DFT results

Mo2Au in I4/mmm, tetragonal, in the Ta2Au lattice by r2SCAN → density of states N(E) averaged over approximately EF ± 0.2 eV 0.893 states/eV per atom, ⟨vF⟩ 4.370 10⁵ m/s
Pt2NiAl4 in R-3m, rhombohedral by WC → computed band gap 0.00 eV
C2N4O4S3 in C2/c, monoclinic, 3 GPa by rVV10 → mean atomic volume 13.1 Å³/atom [experiment: C2N4O4S3 (C2/c) at ambient pressure: volume 15.61 Å³/atom (293 K, diffraction)]
Zr4Si2CN in P-3m1, trigonal by PBEsol → single-crystal elastic constant C33 298.3 GPa, single-crystal elastic constant C44 134.2 GPa, Poisson's ratio (Voigt–Reuss–Hill average) 0.250, vL (polycrystal) 7.132 km s⁻¹, vt (polycrystal) 4.117 km s⁻¹, θD^el 546.4 K